Computed values

Crystal & Symmetry & expt. & Functional & Remark & Result \\
\hline
CdCrF4 & P21/c & - & r2SCAN+U & the magnetic order is undecided & maximum on-site magnetic moment 3.10 Bohr magnetons; saturation magnetisation μ_0M_s 0.55 T; magnetic energy difference ΔE = E_other − EFM (lowest-energy other order) 1 meV per magnetic atom \\
AsCoMn & F-43m & - & r2SCAN & - & maximum on-site magnetic moment 3.45 Bohr magnetons; saturation magnetisation μ_0M_s 0.82 T; absolute DOS spin polarization at EF 98 %; magnetic energy difference ΔE = E_other − EFM (lowest-energy other order) 106 meV per magnetic atom \\
BaCoLaO4 & P21 & - & r2SCAN+U & - & maximum on-site magnetic moment 2.80 Bohr magnetons; saturation magnetisation μ_0M_s 0.00 T; magnetic energy difference ΔE = E_other − EFM (lowest-energy other order) -141 meV per magnetic atom \\
CoSiW & Ama2 & - & r2SCAN & the magnetic order is undecided & maximum on-site magnetic moment 0.23 Bohr magnetons; saturation magnetisation μ_0M_s 0.05 T; absolute DOS spin polarization at EF 1 %; magnetic energy difference ΔE = E_other − EFM (lowest-energy other order) 1 meV per magnetic atom \\
NbSb5U3 & P63/mcm & - & r2SCAN+rVV10 & - & maximum on-site magnetic moment 2.55 Bohr magnetons; saturation magnetisation μ_0M_s 0.17 T; absolute DOS spin polarization at EF 18 %; magnetic energy difference ΔE = E_other − EFM (lowest-energy other order) -5 meV per magnetic atom \\
LiCu2O2 & Pnma & ordered moment 0.85 μB (orthorhombic, for Cu, NMR and neutron diffraction) & r2SCAN & - & maximum on-site magnetic moment 0.61 Bohr magnetons; saturation magnetisation μ_0M_s 0.00 T; magnetic energy difference ΔE = E_other − EFM (lowest-energy other order) -6 meV per magnetic atom \\
Gd2Pd5S8 & P-4m2 & - & r2SCAN & - & maximum on-site magnetic moment 6.97 Bohr magnetons; saturation magnetisation μ_0M_s 0.00 T; magnetic energy difference ΔE = E_other − EFM (lowest-energy other order) -2 meV per magnetic atom \\
CsF12Fe3K2 & Pmma & - & r2SCAN+U & - & maximum on-site magnetic moment 4.03 Bohr magnetons; saturation magnetisation μ_0M_s 0.00 T; magnetic energy difference ΔE = E_other − EFM (lowest-energy other order) -95 meV per magnetic atom \\
F6MnPd & Fm-3m & - & r2SCAN+U & - & maximum on-site magnetic moment 2.81 Bohr magnetons; saturation magnetisation μ_0M_s 0.48 T; magnetic energy difference ΔE = E_other − EFM (lowest-energy other order) 64.8 meV per magnetic atom \\
NiS2Ti & P-3m1 & - & r2SCAN & - & maximum on-site magnetic moment 0.70 Bohr magnetons; saturation magnetisation μ_0M_s 0.03 T; absolute DOS spin polarization at EF 52 % \\
Br4Pa & I41/amd & - & r2SCAN & - & maximum on-site magnetic moment 0.96 Bohr magnetons; saturation magnetisation μ_0M_s 0.00 T; magnetic energy difference ΔE = E_other − EFM (lowest-energy other order) -1 meV per magnetic atom \\
AlAuEu & Pnma & - & r2SCAN & - & maximum on-site magnetic moment 6.79 Bohr magnetons; saturation magnetisation μ_0M_s 1.24 T; absolute DOS spin polarization at EF 47 %; magnetic energy difference ΔE = E_other − EFM (lowest-energy other order) 2 meV per magnetic atom \\
CuCrSe2 & R3m & - & r2SCAN & - & maximum on-site magnetic moment 3.01 Bohr magnetons; saturation magnetisation μ_0M_s 0.47 T; magnetic energy difference ΔE = E_other − EFM (lowest-energy other order) 8 meV per magnetic atom \\
H6MgMnV & F-43m & - & r2SCAN & - & maximum on-site magnetic moment 1.84 Bohr magnetons; saturation magnetisation μ_0M_s 0.38 T; magnetic energy difference ΔE = E_other − EFM (lowest-energy other order) 15.6 meV per magnetic atom \\
Ag2O7P2 & C2/m & - & r2SCAN & - & maximum on-site magnetic moment 0.44 Bohr magnetons; saturation magnetisation μ_0M_s 0.00 T; magnetic energy difference ΔE = E_other − EFM (lowest-energy other order) -54 meV per magnetic atom \\
MnSe & P63mc & - & r2SCAN+rVV10 & - & maximum on-site magnetic moment 4.24 Bohr magnetons; saturation magnetisation μ_0M_s 0.00 T; magnetic energy difference ΔE = E_other − EFM (lowest-energy other order) -134.2 meV per magnetic atom \\
KCo2Sb2 & I4/mmm & - & r2SCAN & - & maximum on-site magnetic moment 1.78 Bohr magnetons; saturation magnetisation μ_0M_s 0.38 T \\
FeLi3NbO5 & P1 & - & r2SCAN+U & - & maximum on-site magnetic moment 3.45 Bohr magnetons; saturation magnetisation μ_0M_s 0.00 T; magnetic energy difference ΔE = E_other − EFM (lowest-energy other order) -20 meV per magnetic atom \\
CFeNb2 & P63/mmc & - & PBE & - & maximum on-site magnetic moment 1.94 Bohr magnetons; saturation magnetisation μ_0M_s 0.36 T; absolute DOS spin polarization at EF 24 %; magnetic energy difference ΔE = E_other − EFM (lowest-energy other order) 12 meV per magnetic atom \\
CdMnNi2 & Fm-3m & - & r2SCAN & - & maximum on-site magnetic moment 3.84 Bohr magnetons; saturation magnetisation μ_0M_s 1.09 T; absolute DOS spin polarization at EF 24 %; magnetic energy difference ΔE = E_other − EFM (lowest-energy other order) 41 meV per magnetic atom \\
Mn2O6PtV & R3 & - & r2SCAN+rVV10 & - & maximum on-site magnetic moment 3.88 Bohr magnetons; saturation magnetisation μ_0M_s 0.00 T; magnetic energy difference ΔE = E_other − EFM (lowest-energy other order) -7 meV per magnetic atom \\
Li2AuF6 & P42/mnm & - & r2SCAN & the magnetic order is undecided & maximum on-site magnetic moment 0.43 Bohr magnetons; saturation magnetisation μ_0M_s 0.11 T; magnetic energy difference ΔE = E_other − EFM (lowest-energy other order) 0.0 meV per magnetic atom \\
InMnO3 & Cc & InMnO3 (hexagonal manganite, P63cm): ordered moment 3.25 μB (for Mn, 1.5 K, neutron powder diffraction) & r2SCAN & - & maximum on-site magnetic moment 3.35 Bohr magnetons; saturation magnetisation μ_0M_s 0.83 T; absolute DOS spin polarization at EF 100 %; magnetic energy difference ΔE = E_other − EFM (lowest-energy other order) 14.2 meV per magnetic atom \\
Br4CuFe & P-42c & - & r2SCAN+U & - & maximum on-site magnetic moment 3.84 Bohr magnetons; saturation magnetisation μ_0M_s 0.00 T; magnetic energy difference ΔE = E_other − EFM (lowest-energy other order) -8 meV per magnetic atom \\
AlCoFeRh & F-43m & - & PBE & - & maximum on-site magnetic moment 3.02 Bohr magnetons; saturation magnetisation μ_0M_s 1.12 T; absolute DOS spin polarization at EF 28 %; magnetic energy difference ΔE = E_other − EFM (lowest-energy other order) 61.1 meV per magnetic atom \\
FeIK2O6 & Fm-3m & - & HSE06 & - & maximum on-site magnetic moment 4.06 Bohr magnetons; saturation magnetisation μ_0M_s 0.00 T; magnetic energy difference ΔE = E_other − EFM (lowest-energy other order) -54 meV per magnetic atom \\
LaSbSm & P4/nmm & - & r2SCAN & 4f moments left out; the magnetic order is undecided & maximum on-site magnetic moment 0.20 Bohr magnetons; saturation magnetisation μ_0M_s 0.05 T; absolute DOS spin polarization at EF 19 %; magnetic energy difference ΔE = E_other − EFM (lowest-energy other order) 5 meV per magnetic atom \\
Tm4AuN3 & Cmcm & - & r2SCAN & 4f moments left out; the magnetic order is undecided & maximum on-site magnetic moment 0.02 Bohr magnetons; saturation magnetisation μ_0M_s 0.03 T; absolute DOS spin polarization at EF 44 % \\
CrO4V & Cc & CrO4V (CrO4V type, Cmcm): ordered moment 2.1 μB (for Cr, neutron diffraction) & r2SCAN+U+rVV10 & - & maximum on-site magnetic moment 2.32 Bohr magnetons; saturation magnetisation μ_0M_s 0.59 T; magnetic energy difference ΔE = E_other − EFM (lowest-energy other order) 9 meV per magnetic atom \\
BaCuF7In & C2/c & - & r2SCAN & the magnetic order is undecided & maximum on-site magnetic moment 0.76 Bohr magnetons; saturation magnetisation μ_0M_s 0.00 T; magnetic energy difference ΔE = E_other − EFM (lowest-energy other order) 0.0 meV per magnetic atom \\
NiS3 & Pnnm & - & r2SCAN+rVV10 & - & maximum on-site magnetic moment 0.91 Bohr magnetons; saturation magnetisation μ_0M_s 0.18 T; absolute DOS spin polarization at EF 98 %; magnetic energy difference ΔE = E_other − EFM (lowest-energy other order) 20.6 meV per magnetic atom \\
As2CsCu3Fe & P-3m1 & - & r2SCAN+rVV10 & the magnetic order is undecided & maximum on-site magnetic moment 2.85 Bohr magnetons; saturation magnetisation μ_0M_s 0.26 T; absolute DOS spin polarization at EF 3 %; magnetic energy difference ΔE = E_other − EFM (lowest-energy other order) 0.0 meV per magnetic atom \\